Calculated properties

At the r2SCAN+rVV10 level, Co2AlRh3S8 in P4332 shows a volume per atom of 16.9 Å3/atom. According to r2SCAN meta-GGA, MoOsB4 in Pmma has a volume per atom of 9.2 Å3/atom. Measurements on BaNiO3 (P63/mmc) find a volume of 13.20 Å³/atom (diffraction). At the r2SCAN+U level, 2H-BaNiO3 in P63/mmc shows a volume per atom of 13.2 Å3/atom. According to r2SCAN meta-GGA, the Li2BaSiS4(100) surface in I-42m has a surface energy γ of 0.50 J/m^2. At the r2SCAN+rVV10 level, the magnesium hydroxybromide(10-10) surface in P-3m1 shows a surface energy γ of 0.16 J/m^2. According to HSE06 hybrid DFT, Ge5Si in Pbam has a computed E_g (direct) of 0.99 eV. According to r2SCAN meta-GGA, HoAlB4 in Cmmm has a density ρ of 6.47 g/cm^3, a decomposition energy ΔE_d (compound minus competing phases) of -4 meV per atom and an electronic DOS g(E_F) of 0.11 per eV per atom. At the r2SCAN+rVV10 level, HfZr2B6 in R-3m shows an incompressibility of 251 GPa.